According to DFT (LDA), a neutral Ir-on-Rh antisite in Pu2Ir3Rh3B4 (P6/mmm) (24-atom cell, from the pure elements) (remark: doubtful: it includes the strain energy of another functional's geometry) has a defect formation energy of 0.09 eV.

At the WC level, AlNbTi(11-20) surface (P6₃/mmc) (9.2 Å thick film) shows a density of states within about 0.2 eV of the Fermi level of 1.015 states/eV per atom.

According to MACE-MPA-0+D3(BJ) (machine-learned potential), a two-dimensional (2D) nanosheet of OSbSe (C2) (3-layer) (remark: doubtful) has a cleavage energy of 0.62 J/m².

According to r2SCAN+rVV10, a two-dimensional (2D) nanosheet of InNbO₃ (R-3) (1 monolayer) has a mean distance to the nearest neighbour of 2.011 Å, a height between the outermost atoms of 5.044 Å and a lattice constant a of 5.272 Å.

According to hybrid DFT (HSE06), an Er_Mg center (4-fold site) in hexagonal BMg₃N₃ (on 1 of 24 sublattice sites) has a theoretical gap between filled and empty levels of 0.000 eV.

At the DFT (r2SCAN) level, a thin film exposing the (10-10) face of Co₃SnTa₂ (approximately 13 Å thick, indexed in the ordered unit cell, with Ir on the outermost Co sites) shows a work function of 4.84 eV.

At the hybrid DFT (HSE06) level, RhSn (P6₃/mmc) (remark: doubtful: it includes the strain energy of another functional's geometry) shows an energy of formation of -0.64 eV per atom.

At the DFT (PBEsol) level, the (110) surface of Cu2HfSe2Te (C2/m) (3.8 Å film) shows an ionization potential of 5.41 eV.

At the hybrid DFT (HSE06) level, Pt6AuIn (P4/mmm) shows a density of states within about 0.4 eV of the Fermi level of 0.614 states/eV per atom.

At the DFT (PBEsol) level, a N_B center in BW₂ (I4/mcm) (on 1 of 8 sublattice sites) shows a substitution energy of 2.61 eV.

According to DFT (PBEsol), a thin film exposing the (100) face of Al₂Au₂Zr (≈8 Å thick, Al → Sn substitution at the outermost Al sites) has a work function of 4.67 eV.

According to DFT (PBEsol), As₂MnY₆ (P-62m) has an elastic constant C13 of 38.51 GPa, an elastic constant C33 of 88.32 GPa, an elastic constant C44 of 50.03 GPa, a largest spin moment on one atom of 2.050 μB, a Poisson's ratio (Hill average) of 0.289 and a longitudinal speed of sound in a polycrystal of 4.251 km/s.

According to HSEsol, BaCu₃O₄ (Cmmm) (remark: doubtful) has a theoretical widest gap near the Fermi level of 2.472 eV, a theoretical gap between filled and empty levels of 2.472 eV and a largest spin moment on one atom of 0.637 μB.

According to DFT (r2SCAN), AsBiSc₂Zr₂ (I4mm) has a density of states within about 0.4 eV of the Fermi level of 0.833 states/eV per atom.

At the HISS+SOC level, a Bi_Pt center in Al₃Pt₂ (P-3m1) (on 1 of 12 sublattice sites) shows a density of states within about 0.4 eV of the Fermi level of 0.175 states/eV per atom.

At the r2SCAN+D3(BJ) level, a two-dimensional (2D) nanosheet of Se₆Sn₂V (R-3) (2-layer) (remark: not the ground state; doubtful) shows a mean distance to the nearest neighbour of 2.534 Å, a height between the outermost atoms of 8.937 Å and a mean spacing of the layers of 5.937 Å.

According to DFT (PBEsol), a v_Fe× center in FeRh₃Sc₄ (I4/mmm) (supercell of 32 atoms) has a density of states within about 0.4 eV of the Fermi level of 0.473 states/eV per atom.

At the hybrid DFT (HSE06) level, AuCu3-type UPb3 (Pm-3m) (remark: not the ground state) shows a density of states within about 0.4 eV of the Fermi level of 0.502 states/eV per atom, a spin polarisation near the Fermi level of 4.10 % and a largest spin moment on one atom of 2.716 μB. When UPb3 (Pm-3m) is measured, the ordered moment is 1.7 μB (polycrystal, for U, 4.2 K, powder neutron diffraction).

At the rVV10 level, a two-dimensional (2D) nanosheet of O₃Sn₂ (R-3) (2-layer) shows an ionization potential of 5.54 eV.

At the DFT (r2SCAN) level, a P_O center in Al₂MgO₄ spinel (Fd-3m) (on 1 of 32 sublattice sites) shows a theoretical widest gap near the Fermi level of 3.337 eV and a theoretical gap between filled and empty levels of 0.000 eV.

According to DFT (PBEsol), the (001) surface of MgBi2O6 (P42/mnm) (14.7 Å film) has a surface energy of 1.65 J/m².

At the rVV10 level, a two-dimensional (2D) nanosheet of Br₇Nb₃S (P3m1) (1 monolayer) shows a cleavage energy of 0.36 J/m².

According to hybrid DFT (HSE06), SiTa₂(100) surface (Pnma) (10.1 Å thick film) has a density of states within about 0.2 eV of the Fermi level of 0.400 states/eV per atom.

At the DFT (PBEsol) level, Hf₂MgO₅(010) surface (Cmcm) (10.3 Å thick film) shows an electron affinity of 3.65 eV.